Calculated properties

formula	symmetry	system	theory	result	expt.
Si2GeC	P-4m2	-	GGA-PBEsol	unit cell dimension a 3.424 angstrom; unit-cell parameter c 5.121 angstrom	-
WPtS3Te	P3m1	In substituting for W, 1 in 4	rev-vdW-DF2	unit cell dimension a 3.467 angstrom; unit-cell parameter c 12.01 angstrom; average nearest-neighbor distance at the 6-coordinate dopant site 2.780 angstrom; atomic volume change ΔΩ/Ω0 2.130 %	-
4H-Ag	P63/mmc	Pt substituting for Ag (site 2 of 2), 1 in 36	GGA-PBEsol	unit cell dimension a 2.871 angstrom; unit-cell parameter c 9.320 angstrom; average nearest-neighbor distance at the 12-coordinate dopant site 2.852 angstrom; atomic volume change ΔΩ/Ω0 -0.440 %	-
Al2PAs	P3m1	tin replacing aluminum (next to 3 As and 1 P), substituted fraction x = 1/18	GGA-PBEsol	unit cell dimension a 3.968 angstrom; unit-cell parameter c 6.448 angstrom; average nearest-neighbor distance at the 4-coordinate dopant site 2.598 angstrom; atomic volume change ΔΩ/Ω0 1.226 %	-
Al2SeS	P3m1	-	PBE+D3(BJ)	unit cell dimension a 3.637 angstrom; unit-cell parameter c 15.98 angstrom; ρ_calc 2.994 g/cm³; ⟨dNN⟩ 2.382 angstrom; average layer spacing d_avg 7.989 angstrom	-
CsLuS2 (cesium lutetium sulfide)	R-3m	-	GGA-PBEsol	unit cell dimension a 3.951 angstrom; unit-cell parameter c 23.72 angstrom; ρ_calc 5.779 g/cm³; ⟨dNN⟩ 2.870 angstrom; mean separation ⟨d⟩ between lutetium and its 6 closest neighbors 2.693 angstrom	a = 3.98, c = 23.91 Å
In2BAs3	P3m1	biaxially strained by +3% in the ordered crystal's own (0001) plane	GGA-PBE	unit cell dimension a 4.190 angstrom; unit-cell parameter c 9.995 angstrom	-
Ga2Al3As5 (gallium aluminum arsenide)	R3m	-	GGA-PBE	unit cell dimension a 4.059 angstrom; unit-cell parameter c 49.68 angstrom; ρ_calc 4.182 g/cm³; ⟨dNN⟩ 2.483 angstrom; closest atom–atom distance 2.481 angstrom	-
Ba2MnFeO6 (barium manganese iron oxide)	P4/mmm	fluorine replacing oxygen (next to 2 Mn), dopant: F, 8.33%	GGA-PBEsol	unit cell dimension a 3.924 angstrom; unit-cell parameter c 7.782 angstrom; average nearest-neighbor distance at the 2-coordinate dopant site 2.104 angstrom; atomic volume change ΔΩ/Ω0 2.037 %	-
Ge4SSe3	Pm	-	r²SCAN+rVV10	unit cell dimension a 4.531 angstrom; b 3.750 angstrom; unit-cell parameter c 10.82 angstrom	-
BiSbSeTe2	-	two-dimensional structure	GGA-PBE	unit cell dimension a 4.281 angstrom; b 7.428 angstrom; thickness between the outermost atoms 7.231 angstrom	-
Cs2MnTe2 (cesium manganese telluride)	C2/c	-	r²SCAN	unit cell dimension a 10.75 angstrom; b 15.41 angstrom; unit-cell parameter c 7.163 angstrom	-
MoSSe	Pm	iodine replacing selenium (site 2 of 4), substituted fraction x = 1/8	PBE+D3(BJ)	unit cell dimension a 5.577 angstrom; b 3.221 angstrom; unit-cell parameter c 12.55 angstrom; average nearest-neighbor distance at the 3-coordinate dopant site 2.760 angstrom; atomic volume change ΔΩ/Ω0 1.618 %	-
YScIn2N4 (yttrium scandium indium nitride)	Pm	carbon replacing nitrogen (site 5 of 8), dopant: C, 12.5%	GGA-PBEsol	unit cell dimension a 5.765 angstrom; b 3.314 angstrom; unit-cell parameter c 10.88 angstrom; average nearest-neighbor distance at the 6-coordinate dopant site 2.349 angstrom; atomic volume change ΔΩ/Ω0 1.371 %	-
Pb2SeTe	P-1	-	r²SCAN	unit cell dimension a 4.494 angstrom; b 7.765 angstrom; unit-cell parameter c 7.795 angstrom	-
MgZnO2 (magnesium zinc oxide)	Pm	lithium replacing zinc (site 1 of 3), substituted fraction x = 1/6	GGA-PBE	unit cell dimension a 5.237 angstrom; b 3.021 angstrom; unit-cell parameter c 7.396 angstrom; average nearest-neighbor distance at the 6-coordinate dopant site 2.174 angstrom; atomic volume change ΔΩ/Ω0 -1.401 %	-
GaAlO3 (gallium aluminum oxide)	R32	lead replacing gallium, substituted fraction x = 1/8	GGA-PBEsol	unit cell dimension a 4.966 angstrom; unit-cell parameter c 13.31 angstrom; average nearest-neighbor distance at the 6-coordinate dopant site 2.266 angstrom; atomic volume change ΔΩ/Ω0 3.572 %	-
LiAgCl2	Pmn21	under +0.5% of biaxial strain in the (001) plane	GGA-PBE	unit cell dimension a 4.095 angstrom; b 7.238 angstrom; unit-cell parameter c 6.544 angstrom	-
SnSiGe2	Pm	-	GGA-PBE	unit cell dimension a 7.241 angstrom; b 4.173 angstrom; unit-cell parameter c 10.24 angstrom; conventional unit-cell parameter β 90.07 degrees	-
Ga3Al3AsSb5	P1	-	LDA	unit cell dimension a 4.255 angstrom; b 7.351 angstrom; unit-cell parameter c 11.23 angstrom	-
Hf4S7Se	P3m1	phosphorus replacing sulfur (site 2 of 3), substituted fraction x = 1/21	PBE+D3(BJ)	unit cell dimension a 7.241 angstrom; unit-cell parameter c 5.745 angstrom; average nearest-neighbor distance at the 3-coordinate dopant site 2.530 angstrom; atomic volume change ΔΩ/Ω0 -1.306 %	-
Ru3Ga4	C2/m	under -0.5% of biaxial strain in the (100) plane	GGA-PBEsol	unit cell dimension a 11.72 angstrom; b 4.047 angstrom; unit-cell parameter c 5.072 angstrom	-
WSSe	R3m	chlorine replacing sulfur, substituted fraction x = 1/12	PBE+D3(BJ)	unit cell dimension a 3.213 angstrom; unit-cell parameter c 18.70 angstrom; average nearest-neighbor distance at the 3-coordinate dopant site 2.496 angstrom; atomic volume change ΔΩ/Ω0 -0.044 %	-
wurtzite ZnS	P63mc	Fe substituting for Zn, 25% Fe	GGA-PBE	unit cell dimension a 3.822 angstrom; unit-cell parameter c 6.317 angstrom; average nearest-neighbor distance at the 4-coordinate dopant site 2.338 angstrom; atomic volume change ΔΩ/Ω0 -1.079 %	-